Calculated properties

[DD-RSH-CAM with spin-orbit coupling] rhombohedral AgPbZrVO6 in R3m: calculated DD-RSH-CAM direct–fundamental gap difference Eg,dir − Eg = 0.37 eV
[HSE] zeta-vanadia: calculated minimum direct energy gap = 3.24 eV; vs experiment: V2O5 (Pmmn): smallest direct gap 2.3 eV (powder, diffuse reflectance)
[r²SCAN] tetragonal Li2Cu4GeSi in P4/mmm: atomic volume = 12.0 Å^3/atom
[r²SCAN, with independent particles] cubic Nb2Ni3RhZn2 in Pn-3m: Im(ñ) of the film at 365 nm = 3.77, n_film(365 nm) = 3.12
[r²SCAN] tetragonal RbKMgSb in P4/nmm: formation energy from the elements = -0.52 eV per atom
[strained cells' levels (r²SCAN, without spin-orbit coupling)] triclinic LiCuAsP3 in P-1, temperature: 600, bands: hse06, carriers: holes, doping: 19: valence-band deformation potential = 1.4 eV
[r²SCAN] Sc3TiN3 in Cm: magnetization M = 0.00 μB/atom
[r²SCAN] rhombohedral ZnSiCO in R3m: calculated minimum direct energy gap = 2.33 eV
[r²SCAN] La2Sc2O5 in Imma: magnetization M = 0.00 μB/atom
[Boltzmann equation in r²SCAN] tetragonal LaMnSbO in P4/nmm, temperature: 300 (remark: without scattering by spins): r2SCAN BTE lattice thermal conductivity at 300 K, averaged over x, y and z = 6.25 W/m·K, lowest directional κL at 300 K (r2SCAN) = 3.56 W/m·K, lattice thermal conductivity anisotropy κ_max/κ_min at 300 K (r2SCAN) = 2.1
[Boltzmann equation in PET-MAD, on a structure that the potential relaxed and DFT didn't] tetragonal Ba4SbNSe in I4mm, temperature: 300: coherence fraction κC/κL at 300 K (MLIP, BTE) = 14.91 %, relative contribution of four-phonon processes to the scattering of heat-carrying modes at 300 K, from the Boltzmann transport equation with a machine-learned potential = 12.8 %, MFP below which phonons contribute 50% of κ_lat at 300 K (ML potential, BTE) = 3.5 nm, a-axis lattice thermal conductivity at 300 K (BTE, machine-learned potential) = 1.04 W/m·K, κph,b (300 K, MLIP + BTE) = 1.04 W/m·K, c-axis κ_lat at 300 K from Boltzmann transport with a machine-learned force field = 0.57 W/m·K
[GGA-PBEsol] orthorhombic BaFeN3 in Cmcm: ρ_calc = 4.72 g/cm³, formation energy ΔEcp relative to the most competing phases = 115 meV per atom, total DOS at the Fermi energy = 0.20 per eV per atom